At the PBEsol level, a nanosheet of Fe$_{2}$AsCl shows a length of lattice vector a of 3.394 Å, a mean nearest-neighbour (NN) spacing of 2.404 Å, a vertical height h between the lowest and highest atoms of 3.416 Å, a smallest first-neighbour distance of iron of 2.400 Å and a maximum first-shell bond length around iron of 2.412 Å.

At the SCAN level, hexagonal Zn$_{2}$PH in P$\bar{6}$m2 (P = 2 GPa) (remark: doubtful: the average over energy may be far from the value at the Fermi level itself, and can even change the other way) shows an electronic density of states near the Fermi level (within about 0.2 eV) of 0.040 states/eV per atom.

At the PET-OMAD-S (machine-learned potential) level, monoclinic Ta$_{2}$NbSbO$_{10}$ in Pm (ε_[100] = -1%, uniaxial) shows an average volume per atom of 13.7 A^3/atom.

According to HSE06@PBE, orthorhombic Cd$_{3}$SeTe$_{2}$ in Imm2 (under biaxial strain of +2.25% in the (001) plane, other dimensions fixed) has a calculated VBM–CBM gap of 1.17 eV.

At the PBE level, orthorhombic SrMnOS in Pmmm shows a net spin moment of 1.00 μ_B/atom.

At the r2SCAN level, monoclinic MnVO$_{2}$S$_{2}$ in Pm (P = 12 GPa) shows an electronic density of states near the Fermi level (within about 0.2 eV) of 0.329 states/eV per atom, a spin polarization near the Fermi level of 32.18 % and a maximum local spin moment of 2.928 μB.

At the PBEsol level, rhombohedral Cr$_{6}$PSb$_{5}$ in R32 shows a ΔE$_{f}$ of 0.07 eV atom⁻¹.

According to revTPSS, monoclinic Ta$_{4}$WTiC$_{6}$ in C2/m (-2.4% biaxial strain parallel to (100)) has a calculated VBM–CBM gap of 0.00 eV.

At the PBEsol level, hexagonal KHgSb in P6$_{3}$/mmc (ε_[1$\bar{1}$00] = -1.5%, uniaxial) shows a strain energy E$_{s}$ of 1.269 meV/atom and a uniaxial stress σ (positive in tension) of -0.687 GPa.

According to revPBE, cubic ordered Sn$_{0.125}$Si$_{0.875}$ in P$\bar{4}$3m (+1% biaxial strain parallel to (001)) has a minimum optical phonon frequency ω$_{min}$ at the Γ point (imaginary modes negative) of 101.8 cm-1.

According to PBEsol, trigonal GeSi$_{3}$C$_{3}$Sn in P3m1 (P = 6 GPa) has an electronic density of states near the Fermi level (within about 0.2 eV) of 0.229 states/eV per atom.

At the PBE level, MoSiC2 in P-4m2 shows a length of lattice vector a of 3.140 Å, a c-axis length of 4.810 Å, a density of 5.183 g cm⁻³, a mean nearest-neighbour (NN) spacing of 1.947 Å, a smallest first-neighbour distance of molybdenum of 2.045 Å and a maximum first-shell bond length around molybdenum of 2.045 Å.

At the PET-OMAD-S (machine-learned potential) level, CuIn4GaS8 in F-43m (+1% biaxial strain in the (111) plane) shows a strain energy E$_{s}$ of 1.719 meV/atom and an avg. in-plane stress (+ = tension) of 1.352 GPa.

At the HSE06@PBE level, orthorhombic HAlO$_{2}$ in Cmc2$_{1}$ (under biaxial strain of +1.6% in the (010) plane, other dimensions fixed) shows a calculated lowest direct band-gap energy E$_{dir}$ of 7.039 eV.

According to PET-OMat-S (machine-learned potential), rhombohedral Ga$_{7}$NSb$_{6}$ in R3m has a minimum optical phonon frequency ω$_{min}$ at the Γ point (imaginary modes negative) of -92.35 cm-1.

At the PET-OMAD-S (machine-learned potential) level, monoclinic ordered NbAs$_{0.5}$P$_{0.5}$ in Cm shows a Hill shear modulus of 85.39 GPa and an E$_{Hill}$ of 218.8 GPa.

At the PBEsol level, WPt6Al6 in Cm shows an electronic density of states near the Fermi level (within about 0.4 eV) of 0.402 states/eV per atom.

According to r2SCAN, perovskite TlMnF$_{3}$ (ε_[001] = +2.25%, uniaxial) has an average volume per atom of 15.3 A^3/atom.

According to PBEsol, L10 TiGa (+2.4% axial strain along [001] at fixed cross-section) (remark: without LO-TO splitting) has a highest Γ-point phonon frequency of 255 cm-1.

At the r2SCAN level, a nanosheet of Ga$_{3}$As$_{2}$N (in the Ga$_{3}$P$_{2}$N lattice) shows an electron affinity χ of 3.63 eV.

At the PBE+D3(BJ) level, rhombohedral MgInAlO$_{4}$ in R3m (ε_[1$\bar{1}$00] = +1%, uniaxial) (remark: doubtful) shows a directionally averaged hole effective mass (harmonic mean) of 2.815 m_e.

According to HSE06@PBE, trigonal ordered In$_{0.25}$Ga$_{0.75}$Se$_{0.5}$S$_{0.5}$ in P3m1 (+3% biaxial strain parallel to (0001)) has a calculated lowest direct band-gap energy E$_{dir}$ of 1.001 eV.

At the PET-MAD-S 1.6 (machine-learned potential) level, HfWS5 in I4mm shows a minimum optical phonon frequency ω$_{min}$ at the Γ point (imaginary modes negative) of -70.29 cm-1.

Measurements on Fe2AlB2 (Cmmm) find a net moment of 0.48 μB/atom (at 2 K, by magnetometry, on a single crystal). At the WC level, Fe$_{2}$AlB$_{2}$ MAB phase shows a net spin moment of 0.50 μ_B/atom.